rhombohedral Pt2CuB [R3m] / r²SCAN / calculated density 15.14 g/cm³ / decomposition energy (negative if stable) 110 meV per atom / N(E_F) 0.48 per eV per atom
rhombohedral GaSi2As [R3m] / r²SCAN / clamped-ion dielectric permittivity ε(∞) 11.75 / lowest zone-center optical phonon frequency 89 cm-1 / highest Γ-point phonon frequency including LO–TO splitting 492 cm-1 / inverse effective dielectric constant (1/ε_∞ − 1/ε_0) 0.0053
orthorhombic ZnP2 [Pna21] / r²SCAN / calculated density 3.59 g/cm³ / decomposition energy (negative if stable) -120 meV per atom / cohesive energy (E_coh) 3.08 eV/atom [lab value: ZnP2 (phase not stated): density = 3.51 g/cm³]
ThIrAl [P-62m] / phonons alone in PBEsol, at 300 K / 300 K mean free path of conduction electrons 5.0 nm
cubic LiFeO2 [Fd-3m] / HSE / net magnetization 1.2 μB per atom
rhombohedral Mg2InSbO6 [R3] / G0W0 from r²SCAN (with r²SCAN's spin-orbit coupling added) / calculated lowest direct G₀W₀ quasiparticle gap including SOC 4.90 eV / calculated G0W0+SOC direct–fundamental gap difference 0.11 eV
tetragonal YPd2Si2 [I4/mmm] / r²SCAN / minimum over directions of the r2SCAN phonon-limited resistivity ρ at 300 K 8.70 μΩ-cm / ratio of the largest to the smallest principal resistivity calculated with r2SCAN 2.41 / phonon-limited resistivity at 77 K from the Ziman formula (r2SCAN) 2.28 μΩ-cm / phonon-limited TCR at 300 K 0.37 % per K / Drude mean free time of electrons at 300 K from the r2SCAN functional 11.0 fs / plasma energy ħω_p (r2SCAN) 5.57 eV
rhombohedral KLu(CO3)2 [R-3m] / r²SCAN / volume 14 A^3/atom
cubic K2NiF6 [Fm-3m] / r²SCAN+rVV10 / lowest zone-center optical phonon frequency 98 cm-1 / highest Γ-point phonon frequency including LO–TO splitting 691 cm-1
cubic RbMnCl3 [Pm-3m] / r²SCAN+U+rVV10, averaged at 300 K / ⟨m_h*⟩ 2.49 mₑ
Sc2InC [P63/mmc] / GGA-PBEsol / net magnetization 0.0 μB per atom
tetragonal CaBeGe [P4/nmm] / r²SCAN / heat of formation -0.5 eV/atom
rhombohedral SmLuCuCoO6 [R3] / a learned potential, quasi-harmonic to first order, on a structure that the potential relaxed and DFT didn't / MLIP-predicted c-axis CTE at 300 K 7.3 ×10⁻⁶ K⁻¹
double perovskite NaBa2IO6 / r²SCAN+rVV10 / volume 14 A^3/atom
orthorhombic Ni3Sb [Pmmn] / r²SCAN / net magnetization 0.0 μB per atom
rhombohedral LiInTe2 [R-3m] / HSE / calculated energy band gap 0.2 eV [lab value: LiInTe2 (chalcopyrite, I-42d): band gap = 1.46 eV]
trigonal PbSnTe4 [P3m1] / r²SCAN+rVV10 / solar absorptance of a flat surface 23 % / −ε_1/ε_2 at 300 nm 1.37 / ratio of the second-largest to the largest principal plasma energy 1
cubic Mg2Si [Fm-3m] / r²SCAN / calculated Kane parameter E_p for the transition across the lowest direct bandgap 6.96 eV
orthorhombic LiClO4 [Pnma] / r²SCAN / heat of formation -0.6 eV/atom [lab value: formation enthalpy = -381 kJ/mol (298.15 K, evaluated thermochemical table)]
monoclinic BaSeS [C2] / r²SCAN+rVV10 / heat of formation -1.6 eV/atom
Ru2AlSb [Fm-3m] / r²SCAN / volume 15 A^3/atom
LuH3 [P63/mmc] / r²SCAN+rVV10 / net magnetization 0.0 μB per atom
orthorhombic KCaI3 [Pnma] / r²SCAN+rVV10 / m_h* along the heaviest direction 3.08 mₑ / separation ΔE between the top valence band and the next lower band at the hole band edge 0.03 eV / minimum energy separation to the next conduction band for states near the CBM 0.00 eV / minimum VB1–VB2 splitting over states near the VBM 0.00 eV / energy separation between the CBM and the opposite-spin conduction band edge 0.00 eV / abs(E_v↑ − E_v↓) 0.00 eV
hexagonal CsSnP [P63mc] / rev-vdW-DF2 / heat of formation -0.4 eV/atom